DFT results

| Crystal | Space group | Method | Remark | Result | experimental value |
|---|---|---|---|---|---|
| A15 Mo3Si | Pm-3n | BEEF-vdW | - | elastic constant C33 466 GPa; elastic constant C44 112 GPa; elastic constant C66 112 GPa | C44 130 GPa (single crystal, nanoindentation) |
| LiCrGe2O6 pyroxene | - | BEEF-vdW | - | computed band gap 2.07 eV | - |
| ZnSeO3 | Pbca | BEEF-vdW, with its ensemble's spread | - | formation energy -1.07 eV/atom | ZnSeO3 (β): formation enthalpy -652.7 kJ/mol (single crystal, 298.15 K, solution calorimetry) |
| kesterite copper zinc germanium sulfide | #82 | PBEsol | - | computed band gap 0.61 eV | band gap 2.07 eV (300 K, optical transmission) |
| antifluorite sodium selenide | - | OFR2 | - | lattice constant a 6.713 Å | a = 6.823 Å (antifluorite) |
| CaF2 | Fm-3m | LDA | - | formation energy -4.22 eV/atom | formation enthalpy -1219.6 kJ/mol |
| chalcopyrite silver aluminum sulfide | - | revPBE+D3 | - | volume 20.5 Å³/atom | volume 20.80 Å³/atom (diffraction) |
| sulvanite Cu3VS4 | P-43m | PBEsol | without LO-TO splitting | highest zone-center phonon frequency 451 cm-1 | - |
| Gd2O3 (gadolinium oxide) | #206 | r2SCANh | - | lattice constant a 10.793 Å | a = 10.813 Å |
| vulcanite copper monotelluride | - | r2SCAN+D3 | - | longitudinal speed of sound 2.79 km/s; transverse speed of sound 1.58 km/s; Debye temperature 181 K | - |
| rhombohedral Bi2Te3 | R-3m | B3LYP | it relaxed far from the starting structure | computed band gap 1.66 eV | band gap 0.13 eV (tetradymite-type, 300 K) |
| kamiokite (Fe2Mo3O8) | - | PBE+U | - | volume 12.5 Å³/atom | volume 11.16 Å³/atom (diffraction) |